Simulation summary

r2SCAN+D4 gives hcp Zn (P63/mmc) an incompressibility of 86 GPa. Measurements on it find a bulk modulus of 59.8 GPa (300 K).
r2SCAN, Reuss's bound, as under hydrostatic pressure predicts that rhodochrosite (manganese carbonate) (R-3c) has an incompressibility of 105 GPa. In experiments on it, the bulk modulus is 107 GPa.
BLYP gives α-boron suboxide an incompressibility of 219 GPa. Experiment gives it a bulk modulus of 230 GPa (polycrystal).
vdW-DF-cx predicts that NaCl-type strontium telluride has an incompressibility of 36 GPa. When it is measured, the bulk modulus is 40 GPa.
HSE06+D3 gives InNbO4 (P2/c) an incompressibility of 192 GPa. In experiments on InNbO4 (P2/c), the bulk modulus is 179 GPa (powder, synchrotron X-ray diffraction under pressure).
MS2 gives zirconium dodecaboride (Fm-3m) an incompressibility of 246 GPa. Experiment gives it a bulk modulus of 234 GPa (from elastic constants measured at low temperature).
HSE06 gives lithium metagermanate (Cmc21) an incompressibility of 73 GPa.
r2SCAN+D4 predicts that rock salt zirconium nitride (Fm-3m) has an incompressibility of 267 GPa. When it is measured, the bulk modulus is 248 GPa.